DFT results

[r²SCAN+rVV10] RbI2Br (Cm): formation enthalpy = -1.0 eV atom⁻¹
[r²SCAN+rVV10] Zr2CN4 (P-3m1, no. 164) (remark: without LO-TO splitting): highest-frequency Γ mode without LO–TO splitting = 2106 cm⁻¹
[optB86b-vdW] 4H-plumbous iodide: formation enthalpy = -0.6 eV atom⁻¹; vs measured: PbI2 (P-3m1): formation enthalpy -41.8 kcal/mol (298 K)
[r²SCAN+rVV10] Na4In2H (Cmmm): optical transmission window width above the lowest-energy plasmon = 0.00 eV, width of the photon-energy interval showing hyperbolic behaviour = 0.00 eV, C* value in CIELAB colour space = 9, lightness in CIE L*a*b* colour space = 69, CIE a* = -4, CIELAB b* = -8
[r²SCAN] LiTi2In (I4/mmm): D_calc = 5.08 g/cc, E_hull (compound itself excluded from the hull) = 166 meV per atom, cohesive energy E_c = 3.40 eV atom⁻¹, DOS at E_F = 0.81 per eV per atom
[vdW-DF3-opt2] bismuth tellurium bromide (BiTeBr) (P3m1, no. 156): D_calc = 6.66 g/cc, E_hull (compound itself excluded from the hull) = -41 meV per atom; vs measured: density 6.65 g/cm³ (experimental density)
[r²SCAN] InPt2Sb (Pbcm, no. 57): magnetization M = 0.0 μB per atom
[r²SCAN] Cd4KP3 (R-3m, no. 166): electronic part of the relative permittivity (ε_el) = 10.20, lowest optical phonon frequency at Γ = 42 cm⁻¹, highest Γ-point phonon frequency including LO–TO splitting = 297 cm⁻¹, mean polar phonon frequency = 77 cm⁻¹
[DD-RSH-CAM with spin-orbit coupling] BiInBr6 (R-3): calculated band-gap energy = 3.2 eV
[r²SCAN] Hf2CaSeS3 (Pm, no. 6): optical transmission window width above the lowest-energy plasmon = 0.10 eV, width of the photon-energy interval showing hyperbolic behaviour = 1.02 eV, C* value in CIELAB colour space = 24, lightness in CIE L*a*b* colour space = 48, CIE a* = 5, CIELAB b* = -23
[r²SCAN] GaInBa2O5 (Imma, no. 74): lattice thermal conductivity anisotropy κ_max/κ_min at 300 K (r2SCAN) = 1.9, κ_lat along the lowest-conductivity axis (T = 300 K, r²SCAN) = 1.28 W/(m·K), mode-averaged phonon linewidth normalized by frequency at 300 K with the r2SCAN meta-GGA = 5.3 %, largest principal value of the r2SCAN BTE lattice thermal conductivity tensor at 300 K = 2.43 W/(m·K), phonon MFP at 50% of cumulative κ_L at 300 K from the Boltzmann transport equation with r2SCAN = 2.6 nm, Tr(κ_L)/3 of the isotopically pure material at 300 K (BTE, r2SCAN functional) = 1.73 W/(m·K)
[r²SCAN] SnLiN (P6_3mc, no. 186): magnetization M = 0.0 μB per atom
[r²SCAN+rVV10] trisodium nitride (Na3N) (R-3m, no. 166): mean atomic volume = 29 A^3/atom; vs measured: Na3N (Pm-3m): volume 26.37 Å³/atom (293 K, diffraction)
[r²SCAN+rVV10] α-ZrNI (Pmmn): mean atomic volume = 24 A^3/atom
[r²SCAN+rVV10] Zn2Li3NaCl8 (P2_1/m, no. 11): mean atomic volume = 21 A^3/atom
[r²SCAN] Lu3N2 (R-3m, no. 166): D_calc = 11.11 g/cc, E_hull (compound itself excluded from the hull) = 68 meV per atom, cohesive energy E_c = 6.10 eV atom⁻¹, DOS at E_F = 0.32 per eV per atom
[r²SCAN+rVV10] SnCdTl2Te4 (I-42m, no. 121): minimum optical vibrational frequency = 25 cm⁻¹, highest Γ-point phonon frequency including LO–TO splitting = 194 cm⁻¹, frequency of Tl vibrating in phase with its periodic images = 38 cm⁻¹
[r²SCAN] Ti2Sn (P63/mmc): D_calc = 6.53 g/cc, E_hull (compound itself excluded from the hull) = 16 meV per atom, cohesive energy E_c = 4.55 eV atom⁻¹, DOS at E_F = 0.26 per eV per atom
[r²SCAN] thorium dodecaboride (ThB12) (Fm-3m, no. 225): G = 219.2 GPa, E-modulus = 501 GPa
[r²SCAN] Na6CdCl8 (Fm-3m) (remark: without LO-TO splitting): highest-frequency Γ mode without LO–TO splitting = 222 cm⁻¹
[r²SCAN+rVV10] CoCs3Cl6 (Fm-3m, no. 225): magnetization M = 0.0 μB per atom
[r²SCAN, from the optical spectrum] Rh2Nb3Li19Te5 (P4mm, no. 99), wavelength: 633, thickness: 10: intraband plasma frequency = 2.31 eV
[r²SCAN+rVV10] Ba2As (R-3m, no. 166): smallest eigenvalue of the plasma frequency tensor = 0.95 eV, flat-surface absorptance averaged over the solar spectrum = 74 %, plasmonic quality factor −ε_1/ε_2 at 1550 nm = 0.00, reflectance R at λ = 1550 nm = 25 %, polarised reflectance contrast ΔR at 1550 nm = 2 points
[a calculation of effective masses (r²SCAN on HSE06's structure, without spin-orbit coupling)] SnRa2O4 (I4/mmm, no. 139): effective hole mass m_h* along the direction of smallest mass = 1.23 m_0, maximum eigenvalue of the hole effective-mass tensor = 1.97 m_0, VB1–VB2 splitting at the VBM = 0.79 eV, minimum energy separation to the next conduction band for states near the CBM = 1.45 eV, minimum splitting between the top two valence bands near the VBM = 0.36 eV